compound	symmetry	case	functional	remark	result	measured
WMoN2	Pmc21	Ti substituting for Mo, 1 in 8	PBEsol	-	density of states within about 0.4 eV of the Fermi energy 0.408 states/eV per atom	-
α-V2O5	-	vanadium-site tin, Sn doping level: 12.5%	WC	-	net spin magnetic moment per cell 1 Bohr magnetons; max. atomic spin moment ms 0.852 Bohr magnetons	-
MgZn2O3	Cmc2_1, orthorhombic	-	PBEsol	-	formation energy from the elements -1.90 eV atom⁻¹	-
ferroelectric LiNbO3	R3c, rhombohedral	neutral lithium interstitial, vs. pure elements, 40 atoms/cell	LDA	doubtful: it includes the strain energy of another functional's geometry	defect formation enthalpy ΔHf -1.25 eV	-
Y3Sc2GaN6	P3m1, trigonal	-	PBEsol	-	unit-cell parameter a 3.291 Å; c 15.86 Å	-
anatase TiO2	-	oxygen-site nitrogen, +2.4% equibiaxial strain parallel to (001), N doping level 25%	PBE	-	unit-cell parameter a 3.894 Å; c 9.498 Å; average bond length at the dopant site (3 nearest neighbors) 1.992 Å; relative change in volume per atom 1.151 %	-
(11-20)-oriented Ti2CN surface	R-3m, rhombohedral	7.5 Å thick film	r²SCAN	-	calculated bandgap energy 0.00 eV	-
AgCuIn6	C2/m, monoclinic	-	SevenNet-l3i5 (machine-learned potential)	without LO-TO splitting	ω_max(Γ) 162 cm-1	-
Al5GaAs4Sb2	Cm	-	PBE	-	volume per atom 25.6 A^3/atom	-
Na2NiO2	Immm, orthorhombic	neutral nickel vacancy, supercell of 35 atoms	r²SCAN	-	net spin magnetic moment per cell 2 Bohr magnetons; max. atomic spin moment ms 0.466 Bohr magnetons	-
(010)-oriented HfSiO4 surface	Cmmm, orthorhombic	9.8 Å thick film	HSE06@PBE	-	EA 5.06 eV	-
SnC2Si9	P3, trigonal	-	GFN1-xTB (tight binding)	-	Voigt–Reuss–Hill shear modulus 53.03 GPa; Hill-averaged Young's modulus 137.8 GPa; C11 199.1 GPa; C12 83.82 GPa; C13 62.47 GPa; C33 214.5 GPa	-
ε-FeSi	-	-	HSEsol	-	calculated widest band gap in the vicinity of the Fermi level 1.450 eV; calculated occupied-unoccupied gap 1.450 eV	band gap 0.06 eV (electrical transport)
1T-HfS2	P-3m1, trigonal	2D slab, 2-layer	r2SCAN+rVV10	-	ionisation energy 6.66 eV	-
MgZn3O4	R3m, rhombohedral	neutral zinc-on-magnesium antisite, vs. pure elements, 32 atoms/cell	PET-OMat-S (machine-learned potential)	-	defect formation enthalpy ΔHf 2.34 eV	-
WMoTe4	P-3m1, trigonal	tellurium-site bismuth (site 3 of 4), 1-in-24 replacement	r²SCAN	doubtful	net spin magnetic moment per cell 0.378 Bohr magnetons; max. atomic spin moment ms 0.054 Bohr magnetons	-
(11-20)-oriented AgGaSeTe surface	P3m1, trigonal	7.7 Å thick film	LDA	doubtful: the cells may differ in a second way, such as a distortion that only some of them made, so their differences needn't come from the stated change	EA 4.61 eV	-
(010)-oriented Sc3InAlN5 surface	Imm2, orthorhombic	6.7 Å thick film	vdW-DF	-	EA 2.90 eV	-
(100)-oriented ZrTiO4 surface	I-4m2, tetragonal	7.8 Å thick film	PBEsol	-	ionisation energy 6.83 eV	-
(010)-oriented CrB-type YGe surface	Cmcm, orthorhombic	5.4 Å thick film	PBEsol	-	density of states within about 0.2 eV of the Fermi energy 0.925 states/eV per atom	-
Al2CO	P-6m2	-	PBE	-	unit-cell parameter a 3.474 Å; c 4.092 Å; theoretical density 3.184 g/cm3; mean distance to the closest neighbouring atom 2.006 Å; min. internuclear distance 2.006 Å	Al2CO (wurtzite, P63mc): density 3.09 g/cm³ (X-ray density)
La4N3HF2	Pm, monoclinic	-	PBE	doubtful: it includes the strain energy of another functional's geometry	La4N3F3–La4N3H3 mixing energy (P2/m endmembers as reference) -1.382 meV per atom	-
ZrSiC2	P6_3mc, hexagonal	-	MACE-MPA-0 (machine-learned potential)	-	min. optical phonon freq. at Γ (imag. as negative) 58.95 cm-1	-
(010)-oriented PbCl2-type BaI2 surface	-	10.9 Å thick film	PBE	-	ionisation energy 6.66 eV	-